DFT results

PET-OMat-S (machine-learned potential) gives trigonal HfTi2Ga3 (space group P-3m1, no. 164) an E_form of -0.29 eV/atom.

HSE06 predicts that Ga2AlP2As (space group Imm2) (+1% biaxial strain in the (010) plane) has a calculated energy band gap of 2.17 eV.

r2SCAN+D3(BJ) gives orthorhombic La2Al2O2Se3S (space group Pmc21, no. 26) a static dielectric constant of 18.7.

rVV10 predicts that trigonal Ba2SCl2 (space group P-3m1, no. 164) (remark: without LO-TO splitting) has an ω_max(Γ) of 190 cm-1.

HSEsol predicts that CdGe4Te5 (space group I4/mmm) has a cell volume per atom of 25.9 Å³ per atom.

MACE-MPA-0 (machine-learned potential) predicts that rhombohedral Rb4ZnP2 (space group R-3m, no. 166) has a cell volume per atom of 39.0 Å³ per atom.

PBEsol predicts that rhombohedral CuTaN2 (space group R-3m, no. 166) has a cell volume per atom of 10.4 Å³ per atom. Measurements on it find a volume of 12.38 Å³/atom (293 K, diffraction).

PBEsol gives monoclinic TiMo2NbC2 (space group Pm, no. 6) (remark: without LO-TO splitting) an ω_max(Γ) of 694 cm-1.

HSE06 predicts that tetragonal CaAgMgSi2 (space group I-4m2, no. 119) has a cell volume per atom of 20.0 Å³ per atom.

HSE06 predicts that triclinic Lu4Se5S (space group P-1, no. 2) has a calculated minimum vertical band gap of 2.201 eV and a reciprocal of the direction-averaged inverse hole effective mass of 0.350 m_0.

r2SCAN-L gives rhombohedral Si2GeSn (space group R3m, no. 160) a cell volume per atom of 24.1 Å³ per atom.

PBEsol gives monoclinic Ta4NiIr7 (space group C2/m, no. 12) (remark: without LO-TO splitting) an ω_max(Γ) of 209 cm-1.